## ordered W₀.₅Mo₀.₅O₃ in Cmm2, No. 35, +1.5% uniaxial strain parallel to [010]
PBE results
strain energy per atom: 1.116 meV/atom
axial stress under uniaxial loading (tensile positive): 1.691 GPa

## La2Y2Lu2O9 in P3m1, +2.4% uniaxial strain along [0001]
r2SCAN results
electron band mass: 1.90 m_0

## Ge₂Sc₂S₅, 2D slab
r2SCAN results
remark: doubtful: it includes the strain energy of another functional's geometry
ΔHf: -1.25 eV per atom

## Al2SeS in R3m, +1.2% biaxial strain in the (0001) plane
PBE+D4 results
hole effective mass (harmonic mean over directions): 0.462 m_0
strain energy per atom: 2.536 meV/atom
average in-plane stress (tensile positive): 1.452 GPa

## Ti₃Mn₃InP in Amm2, No. 38
LDA results
remark: doubtful: it includes the strain energy of another functional's geometry
ΔHf: -0.27 eV per atom

## barium iron niobate (Ba₂FeNbO₆) in P4/mmm, No. 123
MACE-MPA-0 (machine-learned potential) results
remark: not the ground state
elastic modulus C44: 82.07 GPa
ν (Hill average): 0.264
polycrystalline longitudinal sound velocity: 6.258 km/s
polycrystalline transverse sound velocity: 3.546 km/s
Debye temperature from elastic wave velocities: 487.3 K

## cesium oxide (Cs₂O) in R3̄m, No. 166
PBE results
remark: doubtful
⟨ε∞⟩: 4.607
zero-frequency electronic refractive index (directional average): 2.147

## PdNb₂Se₆, 2D slab, in the unit cell of PdNb₂S₆
r2SCAN results
electronic density of states near the Fermi level (within about 0.2 eV): 0.193 states/eV per atom

## BaPtPb in P6̄m2, No. 187
PET-MAD-S 1.6 (machine-learned potential) results
atomic volume: 31.0 Å³/atom

## ZrW₃S₈ in Pmm2, No. 25
GFN1-xTB (tight binding) results
remark: doubtful: it relaxed to a cell whose proportions differ from the given one's by over 8%; without LO-TO splitting
highest Γ-point phonon frequency: 421 cm⁻¹

## Al4P3N in P-43m
r2SCAN results
hole effective mass (harmonic mean over directions): 0.417 m_0
Voigt–Reuss–Hill shear modulus: 63.20 GPa
E_VRH: 158.9 GPa
elastic modulus C11: 167.1 GPa
elastic modulus C12: 79.97 GPa

## LaYAl₂O₆ in I4̄2m, No. 121, (001) in-plane biaxial strain of -0.8%
PBEsol results
remark: doubtful
hole effective mass (harmonic mean over directions): 1.001 m_0

## zincblende Si₀.₅Ge₀.₅, P = 2 GPa
PBEsol results
atomic volume: 21.0 Å³/atom

## Mo₂NbN₃ in P6̄, No. 174, +0.75% uniaxial strain parallel to [0001]
r2SCAN results
atomic volume: 11.1 Å³/atom

## PdPtCo₂O₄ in C2/m, No. 12, (100)-plane biaxial strain: +3%, cell clamped out of plane
PBEsol results
electronic density of states near the Fermi level (within about 0.2 eV): 0.217 states/eV per atom
average in-plane stress (tensile positive): 13.05 GPa

## KLaZr₂O₆ in P4/mmm, No. 123, P = 10 GPa
PBEsol results
atomic volume: 13.2 Å³/atom

## Pb2TeS in P4/mmm
PBE results
remark: doubtful: the gap is so narrow that the bands may be crossed or inverted
calculated bandgap energy: 0.02 eV

## LaRuSi in P4/nmm, No. 129
PBEsol results
lattice constant a: 4.210 Å
unit-cell parameter c: 7.029 Å
mass per unit volume: 7.147 g/cm^3
average distance from each atom to its closest neighbor: 2.634 Å
shortest bond length from Ru to its first coordination sphere: 2.415 Å
maximum first-shell Ru–neighbour separation r_max: 2.415 Å
experiment: a = 4.211, c = 7.078 Å (diffraction)

## SnWO₅ in Pm, No. 6, (001) in-plane biaxial strain of -1.6%
PBEsol results
remark: doubtful
electron band mass: 0.72 m_0

## Sc₂AlN₃ in C2/m, No. 12
revPBE results
remark: doubtful
electron band mass: 0.31 m_0

## ordered ReSe₀.₅Te₁.₅ in P3m1, No. 156
PBEsol results
electronic density of states near the Fermi level (within about 0.2 eV): 0.907 states/eV per atom
spin polarization around the Fermi energy: 15.72 %
largest atomic spin magnetic moment: 0.542 Bohr magnetons

## MnCoV₄O₁₂ in C2, No. 5
PBE+U results
largest atomic spin magnetic moment: 4.560 Bohr magnetons

## CsInMo2O8 in P-3m1
r2SCAN results
lattice constant a: 5.888 Å
unit-cell parameter c: 8.090 Å
mass per unit volume: 3.881 g/cm^3
average distance from each atom to its closest neighbor: 1.914 Å

## ordered Ge₀.₅Si₀.₅O₂ in I4̄, No. 82
SevenNet-0 (machine-learned potential) results
B0: 24 GPa